Simulation summary

- CoPtW2 (Pmm2, no. 25): PET-OMat-S (machine-learned potential) (remark: without LO-TO splitting) maximum zone-center phonon frequency (no LO-TO splitting) 192 cm⁻¹
- 3R-niobium(IV) sulfide (R3m, no. 160), under +1.5% shear between [11-20] and [1-100]: rVV10 (remark: without LO-TO splitting) maximum zone-center phonon frequency (no LO-TO splitting) 370 cm⁻¹ [experiment: unstrained NbS2 (3-layer polytype, R3m): highest zone-centre phonon = 450 cm⁻¹ (Raman spectroscopy)]
- Ge4Se5Sr (Immm, no. 71): optB88-vdW calculated energy gap 0.72 eV
- N2OScTa (Ima2, no. 46): optB86b-vdW (remark: doubtful: it includes the strain energy of another functional's geometry) formation energy -2.03 eV atom⁻¹
- AuH2K (Immm, no. 71): vdW-DF-cx hole conductivity effective mass (directional harmonic mean) 0.537 m0
- RbCdCl2Br (P4/mmm): DFT-HSE06 a 5.239 Å, unit cell dimension c 5.543 Å, crystallographic density Dx 3.805 g/cm^3, mean NN distance 2.867 Å, average distance between Rb and its 12 nearest neighbours 3.777 Å
- Hf2SeTe5Zr (P3m1, no. 156), at 6 GPa: rVV10 (remark: without LO-TO splitting) maximum zone-center phonon frequency (no LO-TO splitting) 237 cm⁻¹
- ORb2Se2Zn2 (C2/m, no. 12): DFT-PBEsol (remark: without LO-TO splitting) maximum zone-center phonon frequency (no LO-TO splitting) 636 cm⁻¹
- AgCu2Ir (P4/mmm, no. 123), at 5 GPa: DFT-HSE06 cell volume per atom 13.5 Å³ per atom
- half-Heusler titanium cobalt antimonide (F-43m, no. 216), -2% [110] uniaxial strain: r2SCAN-L cell volume per atom 16.7 Å³ per atom
- YHSeS (Pm): rVV10 formation energy -1.31 eV atom⁻¹
- ordered Sn0.5Ge0.5C3 (P3m1, no. 156): DFT-r2SCAN calculated energy gap 0.00 eV
- Sn2Ge3C (Cm): PET-OMAD-S (machine-learned potential) Debye temperature from elastic constants 303.3 K
- N4Nb2TaZr (P4mm, no. 99): PET-OMat-S (machine-learned potential) cell volume per atom 11.2 Å³ per atom
- RbKNaP (P63mc): SOGGA11 (remark: doubtful: it relaxed to a cell whose proportions differ from the given one's by over 8%; without LO-TO splitting) maximum zone-center phonon frequency (no LO-TO splitting) 182 cm⁻¹
- In3NP2 (Imm2, no. 44): DFT-PBEsol Hill shear modulus 35.41 GPa, E_VRH 92.81 GPa, Hill-averaged Poisson ratio 0.310, empirically estimated Vickers hardness 5.348 GPa, longitudinal sound speed in the polycrystalline material 4.891 km s⁻¹, aggregate shear-wave velocity VS 2.565 km s⁻¹
- SSe5Zr3 (P3m1, no. 156), under biaxial strain of +2% in the (0001) plane: DFT (LDA) ΔE vs. the undeformed cell 7.222 meV atom⁻¹, average in-plane stress (σxx + σyy)/2 (tensile > 0) 2.600 GPa
- YGaSe3 (P3m1): r2SCAN+D3(BJ) formation energy -1.39 eV atom⁻¹
- chalcopyrite BCuS2, -0.5% [110] uniaxial strain: vdW-DF calculated energy gap 2.05 eV [experiment: BCuS2 (I-42d): optical gap = 3.61 eV (at an unstated temperature, by diffuse reflectance, on a powder)]
- GePt5 (C2/m, no. 12): DFT-PBEsol Debye temperature from elastic constants 212.8 K
- CdInPTe (R3m, no. 160): PET-OMat-S (machine-learned potential) (remark: without LO-TO splitting) maximum zone-center phonon frequency (no LO-TO splitting) 273 cm⁻¹
- Cl4Cs2F2Ge (I4/mmm, no. 139), at 4 GPa: DFT-r2SCAN cell volume per atom 23.5 Å³ per atom
- Mn3Ga2Al (Cmmm), +3% shear strain between [010] and [001]: DFT-r2SCAN (remark: without LO-TO splitting) maximum zone-center phonon frequency (no LO-TO splitting) 329 cm⁻¹
- scandium trialuminide (R-3m, no. 166): DFT-PBEsol mean density of states in a window of roughly ±0.4 eV centred on EF 0.357 states/eV per atom